Computed values

Q: What does PBEsol give for a neutral Hf-on-Zn antisite in ZnHfN2 (I-42d) (32-atom cell) (remark: doubtful: the moment doesn't fit the electron count, so bands are partly filled on this k-mesh)?
A: The calculated widest gap near the Fermi level is 1.905 eV and the calculated gap between filled and empty levels is 0.000 eV.

Task: estimate the r2SCAN result for an atomically thin sheet of Hf3 S2 Se1 Te3.
Answer: calculated widest gap near the Fermi level 0.295 eV and calculated gap between filled and empty levels 0.295 eV

Q: What does HSE06 give for a Na substitutional on Li in rhombohedral Bi1 Br6 Cs1 Li2 (R-3) (site fraction 1/6)?
A: The calculated widest gap near the Fermi level is 4.257 eV and the calculated gap between filled and empty levels is 4.257 eV.

Task: estimate the evGW0@r²SCAN result for an In substitutional on Tl in cubic F6 Na1 Rb2 Tl1 (Fm-3m) (site fraction 1/4).
Answer: calculated widest gap near the Fermi level 8.060 eV and calculated gap between filled and empty levels 8.060 eV

Q: What does DD-r²SCANH give for melilite-type Sr2CoGe2O7 (remark: doubtful)?
A: The calculated widest gap near the Fermi level is 4.408 eV.

Q: What does PBEsol give for orthorhombic Ge5 Si7 (Pmm2)?
A: The calculated widest gap near the Fermi level is 0.331 eV and the calculated gap between filled and empty levels is 0.331 eV.

Task: estimate the HSE06 result for triclinic Cs2 Ge2 Hg3 S8 (P-1).
Answer: calculated widest gap near the Fermi level 2.968 eV and calculated gap between filled and empty levels 2.968 eV

Task: estimate the HSE06+D3(BJ) result for a neutral O vacancy (site 3 of 4) in O2I (P21/c) (24-atom cell).
Answer: calculated widest gap near the Fermi level 2.638 eV and calculated gap between filled and empty levels 2.638 eV

Q: What does HSE06 give for the neutral Cd self-interstitial in trigonal Cd1 Mg1 O6 Zn4 (P3) (36-atom simulation cell)?
A: The calculated widest gap near the Fermi level is 1.791 eV and the calculated gap between filled and empty levels is 0.000 eV.

Task: estimate the HSE06 result for a Ga substitutional on Mg in pseudobrookite magnesium dititanate (site fraction 1/6) (remark: doubtful: a hybrid seldom loses a moment, so this one has probably kept a false state from its start).
Answer: calculated widest gap near the Fermi level 4.410 eV, calculated gap between filled and empty levels 0.000 eV, net spin moment of the cell 0.000 μB and largest spin moment on one atom 0.000 μB
When undoped MgTi2O5 (pseudobrookite, Cmcm) is measured, the band gap is 3.4 eV.

Q: What does HSE06 give for Bi substituting for S (site 3 of 3) in Zn5S3Te2 (R3m) (1 in 12) (remark: doubtful)?
A: The calculated widest gap near the Fermi level is 1.171 eV, the net spin moment of the cell is 0.000 μB and the largest spin moment on one atom is 0.000 μB.

Task: estimate the HSE06 result for monoclinic Al1 In3 N6 Sc2 (Cm).
Answer: calculated widest gap near the Fermi level 2.407 eV and calculated gap between filled and empty levels 2.407 eV

Q: What does DD-r²SCANH give for a Sn substitutional on Ge in tetragonal Ge1 O8 Zr3 (I-42m) (site fraction 1/4)?
A: The calculated widest gap near the Fermi level is 6.464 eV and the calculated gap between filled and empty levels is 6.464 eV.

Task: estimate the HSEsol result for tetragonal ordered Sn0.375Si0.625 (P-4m2).
Answer: calculated widest gap near the Fermi level 0.627 eV and calculated gap between filled and empty levels 0.627 eV

Q: What does B3LYP give for Zr substituting for Hf (site 1 of 2) in Sr3CaHf4O12 (Pm) (1 in 8)?
A: The calculated widest gap near the Fermi level is 6.102 eV and the calculated gap between filled and empty levels is 6.102 eV.

Q: What does HSE06 give for a neutral Ga vacancy (next to 1 In and 3 Te) in a sheet of In3Ga3STe5 (60-atom cell)?
A: The calculated widest gap near the Fermi level is 0.737 eV, the net spin moment of the cell is 1 μB and the largest spin moment on one atom is 0.281 μB.

Q: What does DD-RSH-CAM give for LiNbO3-type magnesium titanate?
A: The calculated widest gap near the Fermi level is 6.652 eV and the calculated gap between filled and empty levels is 6.652 eV.
Measurements on MgTiO3 (R-3) find a band gap of 3.7 eV (298 K).

Q: What does r²SCAN+D3(BJ) give for a Br substitutional on S in CdI2-type silicon disulfide (P-3m1) (site fraction 1/36)?
A: The calculated widest gap near the Fermi level is 1.656 eV and the calculated gap between filled and empty levels is 0.000 eV.

Task: estimate the HSE06 result for a Ni substitutional on Cu in rhombohedral At1 Cu1 O2 Sr2 (R-3m) (site fraction 1/4) (remark: doubtful).
Answer: calculated widest gap near the Fermi level 2.423 eV

Q: What does HSE06 give for a Ca substitutional on Sn in tetragonal Cu2ZnSnS4 (CZTS) (I-4) (site fraction 1/4)?
A: The calculated widest gap near the Fermi level is 1.211 eV and the calculated gap between filled and empty levels is 0.000 eV.

Task: estimate the LDA result for a Cr substitutional on Fe in monoclinic Br6 Fe1 Zr1 (C2/m) (site fraction 1/4).
Answer: calculated widest gap near the Fermi level 0.422 eV and calculated gap between filled and empty levels 0.000 eV

Q: What does HSE06 give for Bi2OS2 (Ibam)?
A: The calculated widest gap near the Fermi level is 2.206 eV and the calculated gap between filled and empty levels is 2.206 eV.
As measured, Bi2OS2 (P4/nmm) has an optical gap of 0.99 eV (from a Tauc plot that assumes a direct transition, at an unstated temperature, by diffuse reflectance, on a powder).

Task: estimate the r²SCAN+rVV10 result for a Ta substitutional on Cu in chalcopyrite copper gallium diselenide (I-42d) (site fraction 1/8).
Answer: calculated widest gap near the Fermi level 0.409 eV and calculated gap between filled and empty levels 0.000 eV
Experiment gives undoped CuGaSe2 (chalcopyrite, I-42d) a band gap of 1.67 eV (direct).

Task: estimate the HSE06 result for a Cs substitutional on Rb (site 1 of 2) in rhombohedral RbCl (rubidium chloride) (R3m) (site fraction 1/14).
Answer: calculated widest gap near the Fermi level 6.074 eV and calculated gap between filled and empty levels 6.074 eV
Experimentally, undoped RbCl (rocksalt, Fm-3m) has a band gap of 8.2 eV (80 K, direct, Γ15(3/2)-Γ1 interband threshold, optical absorption).

Q: What does PBEsol give for the neutral Al vacancy in δ-lithium aluminate (40-atom simulation cell)?
A: The calculated widest gap near the Fermi level is 5.960 eV and the calculated gap between filled and empty levels is 0.000 eV.

Task: estimate the PBEsol result for a N substitutional on O (site 4 of 4) in tetragonal Ba1 O9 Sr2 Ti3 (P4/mmm) (dopant: N, 11.1%) (remark: doubtful: the cell's symmetry or starting geometry may have kept it from a lower structure).
Answer: calculated widest gap near the Fermi level 0.687 eV and calculated gap between filled and empty levels 0.000 eV

Q: What does PBEsol0 give for a Br substitutional on F (site 3 of 3) in triclinic F3 In2 (P-1) (site fraction 1/18) (remark: doubtful: it relaxed to a cell whose proportions differ from the given one's by over 8%)?
A: The calculated widest gap near the Fermi level is 2.410 eV and the calculated gap between filled and empty levels is 2.410 eV.

Q: What does HSE06 give for Fe substituting for Mn in PdBi2MnO6 (R3) (1 in 4) (remark: not the ground state; doubtful: the moment doesn't fit the electron count, so bands are partly filled on this k-mesh)?
A: The calculated widest gap near the Fermi level is 0.213 eV, the calculated gap between filled and empty levels is 0.000 eV, the net spin moment of the cell is 10 μB and the largest spin moment on one atom is 4.091 μB.

Task: estimate the HSE06 result for a Pb substitutional on In in orthorhombic ordered In0.5Al0.5S (Pnma) (dopant: Pb, 25%).
Answer: calculated widest gap near the Fermi level 0.437 eV and calculated gap between filled and empty levels 0.000 eV

Task: estimate the HSE06 result for an I substitutional on Se (site 2 of 3) in hexagonal Cu1 Se7 Si1 Y3 (P63) (site fraction 1/14).
Answer: calculated widest gap near the Fermi level 2.336 eV and calculated gap between filled and empty levels 0.000 eV

Q: What does HSE06 give for an In substitutional on Tl in monoclinic Cs2 Sb1 Tl1 (P21/m) (dopant: In, 25%)?
A: The calculated widest gap near the Fermi level is 0.826 eV and the calculated gap between filled and empty levels is 0.826 eV.

Task: estimate the DD-r²SCANH result for BSF (P21/m).
Answer: calculated widest gap near the Fermi level 5.374 eV and calculated gap between filled and empty levels 5.374 eV